Computed values

- Ti4Be2C5 [P-3m1]: DFT-r2SCAN bulk modulus 251 GPa
- K₃NaMg₂Si₂O₈ [#29]: r²SCAN+rVV10 bulk modulus 66 GPa
- TaGaAl₂ [#139]: DFT-PBEsol bulk modulus 143 GPa
- AlN [I-43d]: DFT-r2SCAN bulk modulus 211 GPa [measured: AlN (wurtzite, P63mc): bulk modulus = 210 GPa (300 K)]
- (NOF₂)(BF₄) [#1]: r²SCAN+rVV10 bulk modulus 22 GPa
- ditantalum silicide (Ta₂Si) [#140]: DFT-PBEsol bulk modulus 228 GPa
- cubic tantalum(IV) carbide: r²SCAN+rVV10 bulk modulus 346 GPa [measured: bulk modulus = 330 GPa]
- ScMoO₂ [#15]: r²SCAN+U bulk modulus 141 GPa
- bismuth sesquioxide (Bi₂O₃) [#61]: DFT-PBEsol bulk modulus 24 GPa [measured: Bi2O3 (alpha, monoclinic, P21/c): bulk modulus = 85.4 GPa (powder, 300 K, high-pressure synchrotron XRD)]
- lead disulfide (PbS₂) [#15]: r²SCAN+rVV10 bulk modulus 44 GPa
- Na₅CuSb₂ [#166]: DFT-r2SCAN bulk modulus 24 GPa
- LiMnScTi3O8 [R3m]: DFT-r2SCAN bulk modulus 147 GPa